According to HISS, Ga3Ca2 [Immm] has a calculated band gap Eg of 0.00 eV.

At the optB88-vdW level, In4NAs3 [R3m] (-2.4% biaxial strain in the (0001) plane) shows a N(E) within ~0.2 eV of EF of 0.124 states/eV per atom, a strain-induced change in total energy of 10.34 meV atom⁻¹ and an average in-plane normal stress (+ tensile, − compressive) of -2.696 GPa.

At the WC level, Ga2SrBaSi2 [Pmm2] shows a N(E) within ~0.4 eV of EF of 0.425 states/eV per atom.

According to PET-MAD-S 1.6 (machine-learned potential), Mg2BaS3 [P-3m1] has a formation energy from the elements of -1.84 eV atom⁻¹.

At the vdW-DF-cx level, LuHBr [R-3m] shows a N(E) within ~0.2 eV of EF of 0.130 states/eV per atom.

According to PBEsol, EuC2 [I4/mmm] (+3% biaxial strain in the (001) plane) has a lattice parameter a of 3.924 Å, a unit-cell edge length c of 6.418 Å, a theoretical density of 5.916 g cm⁻³, an avg. NN distance rNN of 1.708 Å, a minimum distance from Eu to its nearest neighbors of 2.571 Å and a longest center-to-vertex distance in the Eu coordination polyhedron of 2.847 Å.

According to PBEsol, PbSr4Te4Se [Cm] (remark: doubtful) has a harmonic mean of the directional hole effective masses of 0.297 m0.

At the SevenNet-0 (machine-learned potential) level, beta-sodium azide shows a formation energy from the elements of -0.18 eV atom⁻¹. When it is measured, the formation enthalpy is 0.0562 eV/atom (298.15 K).

According to r²SCAN, Sc2Al3AgSe8 [Imm2] has an electron effective mass m* of 0.19 m0.

According to HISS, InSc2P [C2/m] has a N(E) within ~0.4 eV of EF of 0.373 states/eV per atom.

At the PBEsol level, Ti4C2SbP [P-6m2] shows a lowest q = 0 optical phonon frequency ν_opt (minus sign if imaginary) of 94.72 cm^-1, a ρab (phonon-limited, 300 K) of 31.66 μΩ-cm, an e-ph resistivity at 300 K (I ∥ c) of 77.98 μΩ-cm, an EPC constant λ of 0.477 and an electron MFP at 300 K of 4.205 nm.

According to HSE06, SbLaO3 [R3m] has an ω_max(Γ) of the simulation cell of 715.7 cm^-1.

According to HSE06, GaIn3P2Sb2 [C2] (+2% biaxial strain in the (100) plane) has an average volume per atom of 29.0 Å³/atom.

At the HSE06 level, SnCd2SiAs4 [I-4] (remark: doubtful: it includes the strain energy of another functional's geometry) shows a mixing energy relative to CdSiAs2 and CdSnAs2 in the I-42d structure of 3.054 meV atom⁻¹.

According to HSEsol+SOC, Cu3Ag2Ta [P4mm] has an average volume per atom of 14.3 Å³/atom.

According to r²SCAN+rVV10, NiSn2F6 [P-3] has a calculated band gap Eg of 2.70 eV.

According to PET-OMat-S (machine-learned potential), SnCu2 [P4/nmm] has a formation energy from the elements of -0.01 eV atom⁻¹.

According to PBEsol, D022 Ni3V [I4/mmm] has an average volume per atom of 10.8 Å³/atom. In experiments on it, the volume is 11.14 Å³/atom (diffraction).

According to r²SCAN+rVV10, Hf2ZrSSe5 [P3m1] (at 1.5 GPa) has a ΔV/V0 of -4.110 %.

According to PBEsol, Mg3HfTi2Ir3Al3 [Imm2] (remark: doubtful) has a static relative permittivity of 37.9.

According to PET-OMat-S (machine-learned potential), Al4CuCaGe2 [R-3m] has a B0 of 65 GPa.

According to PET-OMAD-S (machine-learned potential), Ga2In5Sb3As4 [R3m] has a formation energy from the elements of -0.13 eV atom⁻¹.

At the r²SCAN level, AgRbCsSb [Ama2] (-1.5% biaxial strain in the (001) plane) (remark: without LO-TO splitting) shows a highest Γ-point phonon frequency of 192 cm^-1.

According to AM05, AgCuGe4P6 [Cm] has a N(E) within ~0.4 eV of EF of 0.137 states/eV per atom.

According to r²SCAN, ordered Mg0.5Cd0.5Se [Cm] (at 1 GPa) has an average volume per atom of 27.0 Å³/atom.

According to r²SCAN, W2SO5 [P4mm] (remark: doubtful) has an electron effective mass m* of 0.31 m0.

At the PBEsol level, VSiC2 [Pmn21] (on the lattice of WSiC2) shows a net spin moment of 0.09 μB/atom.

At the PBEsol level, Al2In4AsPSb4 [C2] (at 3 GPa) shows a calculated Eg (direct) of 0.262 eV.

At the GFN1-xTB (tight binding) level, MoW2S5Te [Cm] shows a B0 of 71 GPa.

According to PBEsol+DMFT, Cd3Co2FeRh3Sc3 [Imm2] has a maximum long-time d-shell magnetic moment in the paramagnetic phase of 2.308 Bohr magnetons and a largest equal-time local magnetic moment of any d shell of 2.534 Bohr magnetons.

According to RPA@r²SCAN, rock-salt MgSe [Fm-3m] has a formation energy from the elements of -1.52 eV atom⁻¹. When it is measured, the formation enthalpy is -1.52 eV/atom (powder, tabulated experimental enthalpy).

At the PBEsol level, wurtzite beryllium oxide shows a lowest q = 0 optical phonon frequency ν_opt (minus sign if imaginary) of 323.7 cm^-1, a lattice thermal conductivity at 300 K, averaged over x, y and z of 370.4 W m⁻¹ K⁻¹, a lattice thermal conductivity κ⊥ (normal to c) at 300 K of 372.1 W m⁻¹ K⁻¹, a κL,c(300 K) of 367.1 W m⁻¹ K⁻¹ and an average lattice thermal conductivity of the isotopically pure crystal at 300 K of 378.3 W m⁻¹ K⁻¹. Measurements on it find a thermal conductivity of 2.5 W/(cm K) (approximate), a thermal conductivity of 370 W/(m K) (bromellite, in the basal plane) and a thermal conductivity of 250 W/(m K) (substrate).